* tetragonal Al2Cu2NiIrAg2 (P-4m2, no. 115): GGA-PBEsol V/N 14 Å³ per atom
* tetragonal gallium(III) selenide (I4_1md, no. 109), +1.2% biaxial strain in the (001) plane: HSE06 hybrid DFT V/N 29 Å³ per atom; vs measured: unstrained Ga2Se3 (Cc): volume 24.56 Å³/atom (diffraction)
* monoclinic Ir2SbAsTe2 (Pm, no. 6): DFT-LDA V/N 21 Å³ per atom
* trigonal Zn2AgAu2Ca (P-3m1, no. 164): r2SCAN+SOC V/N 19 Å³ per atom
* monoclinic Sb8Te5S7 (Pm, no. 6): rVV10 V/N 30 Å³ per atom
* β-magnesium silver antimonide: PET-MAD-S 1.6 (machine-learned potential) V/N 22 Å³ per atom; vs measured: MgAgSb (I-4c2): volume 22.27 Å³/atom (diffraction)
* rock-salt zinc selenide: GGA-PBEsol V/N 18 Å³ per atom; vs measured: ZnSe (F-43m): volume 22.76 Å³/atom (diffraction)
* rhombohedral AlGa4N2As3 (R3m, no. 160): PET-OMat-S (machine-learned potential) V/N 19 Å³ per atom
* Ag3AuTeSe (R3): r2SCAN meta-GGA V/N 24 Å³ per atom
* Cd3STe2 (Imm2): PET-OMAD-S+D3(BJ) (machine-learned potential) V/N 30 Å³ per atom
* LaPd2Al (R-3m): HSE06 hybrid DFT V/N 21 Å³ per atom
* rhombohedral Al2In3P4Sb (R3m, no. 160): r2SCAN+rVV10 V/N 25 Å³ per atom
* orthorhombic lead dioxide (Pnnm, no. 58), at 4.5 GPa: HSE06 hybrid DFT V/N 13 Å³ per atom; vs measured: PbO2 (P42/mnm) at ambient pressure: volume 13.88 Å³/atom (diffraction)
* KTlPb2Cl6 (R3): HSE06 hybrid DFT V/N 34 Å³ per atom
* BSb (R-3m): GGA-PBEsol V/N 18 Å³ per atom
* Sc3ZrSn2 (P-4m2): GGA-PBEsol V/N 23 Å³ per atom
* NbZn2Ga (P4/mmm), -0.75% uniaxial strain along [100]: r2SCAN meta-GGA V/N 15 Å³ per atom
* cubic Ru2TaZr (Fm-3m, no. 225): SCAN V/N 16 Å³ per atom
* tetragonal RuTaN (P4/nmm, no. 129): PET-OMat-S (machine-learned potential) V/N 12 Å³ per atom
* Ca2MnSeO6 (I4/m): HSE06 hybrid DFT (remark: not the ground state) V/N 11 Å³ per atom
* tetragonal Zr4Si4SeS3 (I4mm, no. 107): SCAN+rVV10 V/N 17 Å³ per atom
* orthorhombic Al7Ag (Cmmm, no. 65): HISS V/N 16 Å³ per atom
* CsCl-type GaCo: DFT-LDA V/N 11 Å³ per atom; vs measured: volume 11.98 Å³/atom (diffraction)
* monoclinic GaAl2Zn6V3 (C2/m, no. 12), -2.25% biaxial strain in the (001) plane: PET-OMat-S (machine-learned potential) V/N 14 Å³ per atom
* monoclinic BiScS2 (C2/c, no. 15), -2.4% uniaxial strain along [010]: MACE-MPA-0 (machine-learned potential) V/N 25 Å³ per atom
* orthorhombic Zn3MgSe3Te (Amm2, no. 38): GAM V/N 27 Å³ per atom
* monoclinic V2MgS4O2 (Cm, no. 8): GGA-PBEsol V/N 19 Å³ per atom
* WN (Pnma): r2SCAN meta-GGA V/N 10 Å³ per atom; vs measured: WN (P-6m2): volume 10.23 Å³/atom (diffraction)
* tetragonal CuPN2 (I-42d, no. 122), -0.8% biaxial strain in the (110) plane: GGA-PBEsol V/N 9 Å³ per atom
* tetragonal ZnPt3V2 (P4/mmm, no. 123): r2SCAN meta-GGA V/N 14 Å³ per atom
* InTaO4 (C2/m): MACE-MPA-0 (machine-learned potential) V/N 15 Å³ per atom; vs measured: InTaO4 (P2/c): volume 11.98 Å³/atom (diffraction)
* trigonal AlGa3As2Sb2 (P3m1, no. 156), -1% biaxial strain in the (11-20) plane: r2SCAN meta-GGA V/N 25 Å³ per atom